ThLa3N4 (Pm-3m) / r2SCAN / bulk modulus 147 GPa
Ta4Re3Pd (P4/mmm) / r2SCAN / formation energy per atom -0.36 eV/atom
MnP-type platinum monogermanide (Pnma) / r2SCAN+rVV10 / volume per atom 16.2 Å³/atom; vs experiment: volume = 16.14 Å³/atom (diffraction)
Ta14Te11Se15 (R3) / r2SCAN / D_calc 8.91 g/cm3 / energy relative to competing phases 31 meV atom⁻¹ / E_coh per atom 5.04 eV/atom
Cs2Ca2BiSb (P4/nmm) / HSE06 / calculated bandgap energy 1.98 eV
Pa3KP4 (0001) surface (R-3m), alternate slab termination / r2SCAN / γ_surf 0.82 J m⁻²
In3ScO6 (R-3), interstitial hydrogen / a hydrogen-like model (on r2SCAN's band mass) (remark: a hydrogen-like estimate) / donor depth below E_c 0.02 eV / depth of the defect's deepest level from the nearer band edge 0.02 eV
Cs5Ac5Ta6Nb4O35 (P4) / r2SCAN / formation energy per atom -3.19 eV/atom
Sc3CuO6 (Ibca) / r2SCAN / formation energy per atom -2.98 eV/atom
Ni16Lu3Ca3Ge7 (R3m) / r2SCAN / total magnetic moment per atom 0.00 μB/atom
KZrAsSe (R3m) / r2SCAN / formation energy per atom -1.32 eV/atom
AuTi2N (010) surface (Cmcm), slab: large / RPBE / DFT (RPBE) adsorption energy for H* -0.49 eV
TaAg3Te4 (P-43m) / r2SCAN+rVV10 / formation energy per atom -0.21 eV/atom
Ni4Co4Sc5Si2 (I4_1/a) / r2SCAN / volume per atom 13.7 Å³/atom
NbKTe2 (P-6m2) / r2SCAN+rVV10 / G 31 GPa / Young's modulus (Y) 78 GPa
Al2CuNiTa2 (C2/m) / r2SCAN / bulk modulus 193 GPa
Be3Zn2MgS6 (110) surface (Pna2_1) / r2SCAN / γ_surf 0.55 J m⁻²
Pd2SbAs2P (Pca2_1) / r2SCAN / formation energy per atom -0.30 eV/atom
RuPt (R-3m) / r2SCAN / D_calc 17.02 g/cm3 / energy relative to competing phases 26 meV atom⁻¹ / electronic density of states at the Fermi level N(E_F) 0.86 per eV per atom
Y3Ba4H17 (R-3) / HSE06 / calculated bandgap energy 3.89 eV
Ag2Te (silver telluride) (P2_12_12_1) / r2SCAN+rVV10 / formation energy per atom -0.08 eV/atom; vs experiment: Ag2Te (P21/c): formation enthalpy = -37.2 kJ/mol (298 K)
MoSb2O8 (P2_1) / HSE06 / calculated minimum direct band gap 2.90 eV
Bi2Se3 (bismuth selenide) (P2_1/m) / r2SCAN+rVV10 / D_calc 7.12 g/cm3 / energy relative to competing phases 13 meV atom⁻¹ / E_coh per atom 3.07 eV/atom; vs experiment: Bi2Se3 (R-3m): density = 7.7 g/cm³ (293 K), cohesive energy = 2.62 eV per atom (heats of formation)
GaYLiPN4 (I-4) / r2SCAN / D_calc 4.81 g/cm3 / energy relative to competing phases 38 meV atom⁻¹ / E_coh per atom 4.97 eV/atom
Hg2CdTeS2 (Cc) / r2SCAN+rVV10 / formation energy per atom -0.35 eV/atom
Y4PtS2 (Cmcm), (023) surface / r2SCAN / γ_surf 0.99 J m⁻²
Zr2MgO5 (C2/c) / r2SCAN / volume per atom 11.9 Å³/atom
Sn3HgSbAs (P2_1/m) / r2SCAN+rVV10 / D_calc 7.90 g/cm3 / energy relative to competing phases 69 meV atom⁻¹ / E_coh per atom 2.80 eV/atom / electronic density of states at the Fermi level N(E_F) 0.40 per eV per atom
Bi16TiSi11O49 (P1) / HSE06 / volume per atom 14.8 Å³/atom
SnMn2O6 (Pbcn) / a search for hops corrected in HSE06 (with a learned potential, which alone relaxed some or all structures) (remark: here with no correction for the supercell's size) / O vacancy migration barrier along the lowest-energy path (HSE06) 1.46 eV
GaTc3Tb2 (P6_3/mmc) / r2SCAN / formation energy per atom -0.37 eV/atom
CuYOBr2 (P4/nmm) / r2SCAN / formation energy per atom -2.07 eV/atom